DFT results

r2SCAN+U predicts that NaYCoWO6 (#4) has a crystallographic density Dx of 6.50 g/cm3 and an energy relative to competing phases of 1 meV/atom. r2SCAN predicts that SrWBS5 (#2) has a formation enthalpy of -1.08 eV atom⁻¹. Experiment gives MnSi2 (tetragonal) a density of 5.24 g/cm³. r2SCAN predicts that MnSi2 (#12) has a crystallographic density Dx of 4.93 g/cm3, a cohesive energy of 4.31 eV atom⁻¹ and a D(EF) of 0.115 per eV per atom. When ZnO (P63mc) is measured, the cohesive energy is 3.8 eV per atom (heat of atomization, solid oxide). When ZnO (hexagonal, P63mc) is measured, the density is 5.7 g/cm³ (293 K). r2SCAN predicts that ZnO (#140) has a crystallographic density Dx of 5.33 g/cm3, an energy relative to competing phases of 143 meV/atom and a cohesive energy of 3.62 eV atom⁻¹. r2SCAN+DMFT at 600 K with a fixed double counting, paramagnetic predicts that FePd6Au (C2/m) has a charge gap of the paramagnetic DMFT solution of 0.0 eV, a maximum root-mean-square z component of the instantaneous local moment in DMFT of 3.19 μ_B and a largest long-time local moment (z component, paramagnetic DMFT) of 3.10 μ_B. r2SCAN predicts that BeAl2SiN4 (#82) has a net magnetization of 0.00 Bohr magnetons per atom. HSE06+D3 predicts that Bi2Cu2Se5 (#164) has a net magnetization of 0.00 Bohr magnetons per atom. r2SCAN gives the (100) surface of olivine-type Mg2GeS4 a surface energy σ of 0.47 J/m^2. r2SCAN predicts that Sn4Si (P-6m2) has a formation enthalpy of 0.12 eV atom⁻¹. r2SCAN+rVV10 predicts that ZrAsF (#3) has a cell volume per atom of 17.0 Å³ per atom. PBEsol gives AcFe2Ge2 (#139) a crystallographic density Dx of 9.10 g/cm3, an energy relative to competing phases of -6 meV/atom and a D(EF) of 0.64 per eV per atom. r2SCAN+rVV10 predicts that GeSbSe4 (P-1) has a formation enthalpy of -0.25 eV atom⁻¹. r2SCAN predicts that Zn2N (#166) has a crystallographic density Dx of 6.36 g/cm3, an energy relative to competing phases of 147 meV/atom, a cohesive energy of 2.46 eV atom⁻¹ and a D(EF) of 0.12 per eV per atom. r2SCAN gives Sr2ZnO3 (Pnma) a crystallographic density Dx of 5.47 g/cm3 and a cohesive energy of 4.80 eV atom⁻¹. Measurements on KClO3 (P21/m) find a band gap of 8.0 eV (reflection and photoemission yield spectra). DD-RSH-CAM gives KClO3 (P3m1) a computed energy band gap of 8.39 eV. r2SCAN+rVV10 gives Th5CdAs2Se2 (#166) a formation enthalpy of -1.29 eV atom⁻¹. r2SCAN+rVV10 gives TaPd2Se4 (#58) a crystallographic density Dx of 7.84 g/cm3, an energy relative to competing phases of 40 meV/atom, a cohesive energy of 4.63 eV atom⁻¹ and a D(EF) of 0.11 per eV per atom. r2SCAN gives TiTaN3 (#73) a formation enthalpy of -1.43 eV atom⁻¹. r2SCAN predicts that YThCoC2 (#107) has a cell volume per atom of 16.8 Å³ per atom. r2SCAN gives the (10-14) surface of La2Be2GeAs (P63mc) a surface energy σ of 1.11 J/m^2. r2SCAN gives CoP2 (#61) a cell volume per atom of 12.8 Å³ per atom. r2SCAN gives Fe2Co2B (#6) a formation enthalpy of -0.22 eV atom⁻¹. r2SCAN gives TaV2In (#65) a computed energy band gap of 0.35 eV. r2SCAN+U predicts that Ti2NbO5 (#31) (without spin polarization) has a crystallographic density Dx of 5.12 g/cm3 and a D(EF) of 0.369 per eV per atom. r2SCAN gives CaTcN2 (#122) a cell volume per atom of 13.6 Å³ per atom. r2SCAN gives CsFeMoO5 (#33) a net magnetization of 0.00 Bohr magnetons per atom. r2SCAN+rVV10 gives Pb7SnTe8 (Fm-3m) a shear modulus of 28 GPa and an elastic modulus (E) of 70 GPa. r2SCAN gives CoPt4Be3 (P4/mmm) a cell volume per atom of 11.9 Å³ per atom. r2SCAN+U gives AgCo2O4 (R-3m) a formation enthalpy of -0.86 eV atom⁻¹. r2SCAN gives Gd2IrO5 (#12) (remark: the magnetic order is undecided) a site magnetic moment (max.) of 6.86 μ_B, a Js of 0.00 T, an absolute spin polarisation at the Fermi level of 0.00 % and an E(lowest non-FM order) − E(FM) of -5 meV per magnetic atom. r2SCAN gives Sc7Si3 (#62) a formation enthalpy of -0.59 eV atom⁻¹. r2SCAN gives Cd2Sc2O5 (#164) a cell volume per atom of 13.1 Å³ per atom.